DFT results

Ba3GeS5 in #62 was studied in MS2, where its average volume per atom equals 27.7 Å^3/atom. Measurements on Ba3GeS5 (Pnma) find a volume of 27.49 Å³/atom (296 K, diffraction).

Ru4LaP12 in #204 was studied in LDA, where its elastic tensor component C33 equals 328 GPa, its elastic tensor component C44 equals 110 GPa and its elastic tensor component C66 equals 110 GPa.

Within LDA, pyrite-type platinum diarsenide is found to have a vL of 5.18 km/s, a transverse sound velocity of 2.97 km/s and a Debye temperature (ΘD) of 376 K. Measurements on it find a Debye temperature of 325 K (approximate).

Within r2SCAN's gap plus its shift to 300 K, by r2SCAN's harmonic phonons, and in part a learned potential's expansion of a structure that it relaxed and DFT didn't, rock-salt quicklime in #225 (at the r²SCAN equilibrium geometry) is found to have a calculated VBM–CBM gap of 3.80 eV. In experiments on it, the band gap is 7.0 eV (NaCl type, approximate value).

Ca4PrO(BO3)3 in Cm was studied in PBE0, where its electronic dielectric constant equals 2.90.

Within r2SCAN, monoclinic gallium(III) oxide is found to have a shear modulus (isotropic average) of 79.6 GPa, an isotropic Young's modulus of 208 GPa, an isotropic Poisson's ratio of 0.309, an elastic tensor component C11 of 245 GPa, an elastic tensor component C12 of 126 GPa and an elastic tensor component C13 of 138 GPa. Experimentally, it has a shear modulus of 79.9 GPa (single crystal, resonant ultrasound spectroscopy), a Young's modulus of 228 GPa (β, 298 K, Voigt average of measured single-crystal stiffnesses) and a Poisson's ratio of 0.295 (β, single crystal).

Within revTPSS, bismuth tungstate in #29 is found to have an a of 5.459 Å, a lattice parameter b of 16.457 Å and a c of 5.454 Å. Experimentally, it has a = 5.437, b = 16.43, c = 5.458 Å (diffraction, on the paper's own axes).

Within HSE06, BeAl2O4 in Pnma is found to have a calculated Eg (direct) of 8.38 eV. When it is measured, the band gap is 9.0 eV (single crystal, 300 K, estimate from VUV reflection and luminescence excitation spectra).